DFT results

* C3H5LiO2 (space group P21/c, No. 14): r2SCAN+rVV10 volume per atom 8.8 Å^3/atom; vs experimental value: volume 9.36 Å³/atom (160 K, diffraction)
* Ga3IrNb2 (space group P63/mmc, No. 194): r²SCAN volume per atom 15.3 Å^3/atom
* Ni5Sb (space group Cmmm): r²SCAN volume per atom 11.9 Å^3/atom
* NaNH3I (space group P21/m, No. 11): r2SCAN+rVV10 volume per atom 16.9 Å^3/atom
* Zn15Cu2Y2 (space group R-3m, No. 166): r²SCAN volume per atom 15.2 Å^3/atom
* C16H12Br2N4O (space group Fdd2, No. 43): r2SCAN+rVV10 volume per atom 10.5 Å^3/atom
* Ag2GaAl (space group C2/c): r²SCAN volume per atom 16.6 Å^3/atom
* PtTa8 (space group I4/mmm, No. 139): r²SCAN volume per atom 17.6 Å^3/atom
* AuZnTe2 (space group I-42d, No. 122): r2SCAN+rVV10 volume per atom 28.7 Å^3/atom
* AlIr2LaCa (space group Imm2, No. 44): r²SCAN volume per atom 21.4 Å^3/atom
* TiBa2Te4 (space group P21/m, No. 11): r2SCAN+rVV10 volume per atom 37.7 Å^3/atom
* LaSiAs3 (space group Pna21): r²SCAN volume per atom 24.4 Å^3/atom; vs experimental value: LaSiAs3 (Pbca): volume 23.89 Å³/atom (diffraction)